r²SCAN gives Ag$_3$NaNi$_2$O$_6$ in R$\bar{3}$c, #167 (temperature: 300) a lattice thermal conductivity along c at 300 K by the Boltzmann equation in r2SCAN of 15.37 W/(m K). r²SCAN gives BaLu$_2$O$_5$Pd in Pnma, #62 (temperature: 300) a lattice thermal conductivity along c at 300 K by the Boltzmann equation in r2SCAN of 1.91 W/(m K). r²SCAN gives BeGa$_2$GeN$_4$ in I$\bar{4}$2m, #121 (temperature: 300) a lattice thermal conductivity along c at 300 K by the Boltzmann equation in r2SCAN of 84.35 W/(m K) and a rise in the lattice thermal conductivity in r2SCAN at 300 K with one isotope of each element of 15.4 %. r²SCAN gives O$_4$ScW in C2/m, #12 (temperature: 300) a lattice thermal conductivity along c at 300 K by the Boltzmann equation in r2SCAN of 9.99 W/(m K). r²SCAN gives Li3Nd2BiTe2O12 in I41/acd (temperature: 300) a lattice thermal conductivity along c at 300 K by the Boltzmann equation in r2SCAN of 2.63 W/(m K). r²SCAN predicts that GeSi8C9 in I-4m2 (temperature: 300) has a lattice thermal conductivity along c at 300 K by the Boltzmann equation in r2SCAN of 217.73 W/(m K). r²SCAN predicts that TaBO4 in I41/amd (temperature: 300, grain: 1000) has a lattice thermal conductivity along c at 300 K by the Boltzmann equation in r2SCAN of 51.95 W/(m K). r²SCAN predicts that Zn2AsN3 in Imm2 (temperature: 300) has a lattice thermal conductivity along c at 300 K by the Boltzmann equation in r2SCAN of 37.56 W/(m K). r²SCAN gives Al$_2$La$_2$O$_7$Ra in I4/mmm, #139 (temperature: 300) a lattice thermal conductivity along c at 300 K by the Boltzmann equation in r2SCAN of 4.32 W/(m K). r2SCAN+rVV10 predicts that MoSSe in P$\bar{3}$m1, #164 (temperature: 300) has a lattice thermal conductivity along c at 300 K by the Boltzmann equation in r2SCAN of 1.11 W/(m K). r2SCAN+rVV10 predicts that Cs$_2$InSb$_2$Tl in P$\bar{1}$, #2 (temperature: 300) has a lattice thermal conductivity along c at 300 K by the Boltzmann equation in r2SCAN of 0.63 W/(m K). r²SCAN gives CaPd3O6 in Cmmm (temperature: 300) a lattice thermal conductivity along c at 300 K by the Boltzmann equation in r2SCAN of 44.35 W/(m K). r2SCAN+rVV10 predicts that AlCdSbSe in R3m, #160 (temperature: 300) has a lattice thermal conductivity along c at 300 K by the Boltzmann equation in r2SCAN of 7.51 W/(m K). r²SCAN predicts that Bi$_2$CaMg$_2$ in P$\bar{3}$m1, #164 (temperature: 300, grain: 50) has a lattice thermal conductivity along c at 300 K by the Boltzmann equation in r2SCAN of 4.86 W/(m K) and a share of the lattice thermal conductivity in r2SCAN at 300 K that is left in grains of 50 nm of 46 %. In the lab, Bi2CaMg2 (P-3m1) shows a thermal conductivity of 2.91 W/(m K) (polycrystal, 295 K, less the electrons' part, measured total less Wiedemann-Franz electronic part). r²SCAN gives AlO$_4$Ta in I4$_1$md, #109 (temperature: 300) a lattice thermal conductivity along c at 300 K by the Boltzmann equation in r2SCAN of 10.58 W/(m K). When AlO4Ta (C2/m) is measured, the thermal conductivity is 3.9 W/(m K) (polycrystal, 94.5% dense, 298 K, laser flash with DSC heat capacity). r2SCAN+D4 gives 3R-MoS$_2$ in R3m, #160 (temperature: 300) a lattice thermal conductivity along c at 300 K by the Boltzmann equation in r2SCAN of 2.65 W/(m K). In experiments on MoS2 (P63/mmc), the thermal conductivity is 4 W/(m K) (along c, bulk). r²SCAN gives ZnBeO2 in I-42d (temperature: 300) a lattice thermal conductivity along c at 300 K by the Boltzmann equation in r2SCAN of 23.43 W/(m K). r2SCAN+rVV10 predicts that As$_2$SeTe$_2$ in P2$_1$/c, #14 (temperature: 300) has a lattice thermal conductivity along c at 300 K by the Boltzmann equation in r2SCAN of 1.73 W/(m K). r²SCAN gives F$_6$GeMg in R$\bar{3}$, #148 (temperature: 300) a lattice thermal conductivity along c at 300 K by the Boltzmann equation in r2SCAN of 9.52 W/(m K). r2SCAN+rVV10 gives AuSbTe in C2/c (temperature: 300) a lattice thermal conductivity along c at 300 K by the Boltzmann equation in r2SCAN of 2.86 W/(m K). r2SCAN+rVV10 gives ordered W$_{0.5}$Mo$_{0.5}$S$_2$ in Pmma, #51 (temperature: 300) a lattice thermal conductivity along c at 300 K by the Boltzmann equation in r2SCAN of 74.56 W/(m K) and a rise in the lattice thermal conductivity in r2SCAN with dispersion forces at 300 K with one isotope of each element of 12.6 %. r²SCAN gives CdGeRb$_2$ in Cmcm, #63 (temperature: 300) a lattice thermal conductivity along c at 300 K by the Boltzmann equation in r2SCAN of 0.91 W/(m K). r²SCAN predicts that wurtzite GaP in P6$_3$mc, #186 (temperature: 300) has a lattice thermal conductivity along c at 300 K by the Boltzmann equation in r2SCAN of 103.73 W/(m K). In the lab, GaP (F-43m) shows a thermal conductivity of 77 W/(m K) (300 K, handbook value). r²SCAN gives alpha-AlLiO$_2$ (temperature: 300) a lattice thermal conductivity along c at 300 K by the Boltzmann equation in r2SCAN of 10.91 W/(m K). When AlLiO2 (P41212) is measured, the thermal conductivity is 13.5 W/(m K) (300 K, experimental value quoted from Ortiz et al.).